Simulation summary

Within HSE06, Nb7VO20 in Immm is found to have a computed smallest direct band-gap energy Eg,dir of 3.36 eV. Within HSE06, CdZn3O4 in Pmn2_1 is found to have a computed energy band gap of 1.99 eV. As measured, CdZn3O4 (alloy, P63mc) has a band gap of 2.46 eV (film, near-band-edge luminescence). A (103) slab of Y3InS in Pnma was studied in r2SCAN+rVV10, where its γ_surf equals 1.21 J/m^2. Within r²SCAN, Ca2As2O7 in P4_12_12 is found to have a heat of formation of -2.27 eV atom⁻¹. Within r²SCAN, Mn2SiN3 in Cmc2_1 is found to have a bulk modulus B of 166 GPa. Within r2SCAN+U+rVV10, a (20-3) slab of CuSiO3 in C2/m is found to have a γ_surf of 0.15 J/m^2. Within r²SCAN, CrV2O5 in Cmcm is found to have a max. atomic moment of 2.33 Bohr magnetons, a spontaneous magnetization of 0.80 T, an absolute value of the spin polarization at EF of 100 % and a lowest energy among non-FM spin configurations, referenced to FM of 9 meV per magnetic atom. Within r²SCAN, a neutral O vacancy in SrMnSiO5 in P-1 (O-rich) is found to have a ΔEf of 2.53 eV. Within r²SCAN, Ba24AuZr5O36 in P-1 is found to have a Debye velocity vD of 2.74 km/s, a maximum sound velocity over all directions of 5.47 km/s, a minimum acoustic velocity v_min over all propagation directions of 2.24 km/s, a polycrystalline acoustic impedance of 28.7 MRayl and a Cahill minimum thermal conductivity κ_min at 300 K of 0.71 W m⁻¹ K⁻¹. PdH2TeO6 in P1 was studied in r2SCAN+rVV10, where its heat of formation equals -0.84 eV atom⁻¹. Within r2SCAN+rVV10, PdInTe4 in P2/m is found to have a mean atomic volume of 27.1 Å3/atom. Within the study of adsorption in HSE06 (starting from r2SCAN's structures), a (100) slab of ScInAl2O6 in P2_1/m is found to have an Ead of F using HSE06 of 2.78 eV. RbTcO3 in Pm-3m was studied in a learned potential, on a structure that the potential relaxed and DFT didn't, where its V_MLIP (MLIP-relaxed geometry, not DFT-relaxed) equals 11.96 Å3/atom, its formation energy from a machine-learning potential on its own relaxed structure without DFT relaxation equals -1.610 eV atom⁻¹ and its energy relative to competing phases from a machine-learning potential, on a geometry optimized with the potential but not with DFT equals 79 meV/atom. Within HSE06, CrO(PO4) in P4/n is found to have a computed energy band gap of 3.45 eV. Within r2SCAN+rVV10, IrS in P4_2/mmc is found to have a mean atomic volume of 16.8 Å3/atom. Within a search for hops corrected in HSE06 (with a learned potential, which alone relaxed some or all structures), CdNiPt3O8 in R-3m (ion: Cu, by: interstitial, directions: 1) is found to have a HSE06-calculated migration energy Em of Cu_i along the easiest route of 1.51 eV. KLa2AgTe4 in P2/m was studied in r2SCAN+rVV10, where its mean atomic volume equals 35.9 Å3/atom. Within PBEsol, Pt4Ag6F in P2/m is found to have a modulus of elasticity in shear of 35 GPa and a Young's modulus of 97 GPa. Substitutional As on the Se site (As_Se) in B3 BeSe was studied in the study of a defect (r2SCAN+rVV10, against HSE06's band edges, with one trapped carrier's self-interaction removed), where its defect formation energy at mid-gap under the most favorable growth conditions equals 0.48 eV. Within HSE06 with spin-orbit coupling, CaAg2SiSe4 in I222 is found to have a computed energy band gap of 0.80 eV. TlAg31O16N16S8 in P1 was studied in r2SCANh, where its net magnetic moment μ equals 0.00 μB/atom. MgIn3As3Te in R3m was studied in r2SCAN+rVV10, where its modulus of elasticity in shear equals 23 GPa and its Young's modulus equals 59 GPa. CaAlSnN3 in Pmc2_1 was studied in the study of doping limits (r2SCAN, against HSE06's band edges), where its p-type doping limit above the VBM equals 1.24 eV, its n-type pinning energy below the CBM equals 0.83 eV and its doping limit (lesser of n-type and p-type) equals 0.83 eV. Sc3TaC4 in Pm-3m was studied in r²SCAN, where its modulus of elasticity in shear equals 130 GPa and its Young's modulus equals 322 GPa.